Calculations on ZrTaSi (space group No. 62) with PW91 (remark: doubtful: it includes the strain energy of another functional's geometry) yield a heat of formation of -0.71 eV/atom.
Calculations on Ta₂VC₃ (space group No. 139) (+1.5% biaxial strain in the (001) plane, other dimensions held) with PET-OMat-S (machine-learned potential) yield an energy relative to the unstrained structure of 11.12 meV per atom and a mean in-plane stress (negative in compression) of 10.63 GPa.
Calculations on PbSi₅C₆ (space group No. 156) with r2SCAN yield a hole effective mass (harmonic mean over directions) of 0.624 mₑ.
Calculations on Ho₄Fe₄Si₇ (space group No. 139) with PBE yield a length of lattice vector a of 13.55 Å and a unit-cell parameter c of 5.143 Å.
With PBEsol, we obtain for a sheet of TiMoTe4 (-2% uniaxial strain along a shortest lattice vector) a density of states within about 0.2 eV of the Fermi energy of 0.605 states/eV per atom, an energy relative to the unstrained structure of 3.769 meV per atom and a uniaxial stress as force per unit width (positive for tension) of -1.819 N/m.
With LAK, we obtain for PdCuSnBi (space group No. 156) (remark: doubtful: it includes the strain energy of another functional's geometry) a heat of formation of 0.01 eV/atom.
Calculations on MgZnO₂ (space group No. 160) with PBE yield a computed lowest direct bandgap of 1.527 eV. Measurements on MgZnO2 (alloy, P63mc) find a band gap of 4.5 eV (film).
With MACE-MPA-0 (machine-learned potential), we obtain for WP (tungsten phosphide) (space group No. 216) a ΔE relative to the WC-type structure of 897.3 meV per atom.
Calculations on HfPtS2Se2 (space group P2/m) (+1.12% shear strain between [001] and [010]) with LDA yield a computed lowest direct bandgap of 0.597 eV.
Calculations on Ru₅Pt₃ (space group No. 187) (+1.6% biaxial strain in the (0001) plane) with SCAN yield a density of states within about 0.2 eV of the Fermi energy of 1.099 states/eV per atom.
With PBEsol, we obtain for MnCdTe2 (space group R3m) (spins alternating (10-10) planes) a magnetic moment per atom of 0.00 Bohr magnetons per atom.
Calculations on Li₂AuP (space group No. 194) (+2.4% biaxial strain in the (0001) plane) with MACE-MPA-0 (machine-learned potential) yield a volume per atom of 16.2 Å³/atom.